CoMo (Pm3̄m, No. 221) / HSE12s (remark: not the ground state; without LO-TO splitting) / highest-frequency Γ mode without LO–TO splitting: 271 cm^-1
ilmenite-type LiNbO₃, under biaxial strain of +2% in the (112̄0) plane / r²SCAN (remark: without LO-TO splitting) / highest-frequency Γ mode without LO–TO splitting: 786 cm^-1; vs lab value: unstrained LiNbO3 (R-3): highest zone-centre phonon 738 cm⁻¹ (powder, Raman scattering)
HfTaNbC3 (Imm2), -0.5% uniaxial strain along [100] / r²SCAN (remark: without LO-TO splitting) / highest-frequency Γ mode without LO–TO splitting: 651 cm^-1
K2TlAsCl6 (R3), +1.6% biaxial strain in the (11-20) plane / MACE-MPA-0 (machine-learned potential) (remark: without LO-TO splitting) / highest-frequency Γ mode without LO–TO splitting: 251 cm^-1
Nb₄InB₂P (P6̄m2, No. 187) / GGA-PBEsol (remark: without LO-TO splitting) / highest-frequency Γ mode without LO–TO splitting: 640 cm^-1
SnTeS₄ (C2/m, No. 12) / HSE06+D3 (remark: without LO-TO splitting) / highest-frequency Γ mode without LO–TO splitting: 341 cm^-1
SrGa₂S₄ (I422, No. 97) / PET-MAD-S 1.6+D3(BJ) (machine-learned potential) (remark: without LO-TO splitting) / highest-frequency Γ mode without LO–TO splitting: 399 cm^-1
KCu₃S₂ (P3̄m1, No. 164) / r²SCAN (remark: without LO-TO splitting) / highest-frequency Γ mode without LO–TO splitting: 436 cm^-1
Ca₃SnF₂ (Cmcm, No. 63), under biaxial strain of -0.8% in the (001) plane / r²SCAN (remark: without LO-TO splitting) / highest-frequency Γ mode without LO–TO splitting: 408 cm^-1
ordered Ge₀.₂₅Si₀.₇₅C (P4̄m2, No. 115), uniaxially strained by +1.5% along [001] / r²SCAN (remark: without LO-TO splitting) / highest-frequency Γ mode without LO–TO splitting: 905 cm^-1
WMoSi2C4 (P3m1) / GGA-PBEsol (remark: without LO-TO splitting) / highest-frequency Γ mode without LO–TO splitting: 817 cm^-1
B-type Y₂O₃ / GGA-PBEsol (remark: without LO-TO splitting) / highest-frequency Γ mode without LO–TO splitting: 604 cm^-1; vs lab value: Y2O3 (Ia-3): highest zone-centre phonon 592 cm⁻¹ (powder, Raman)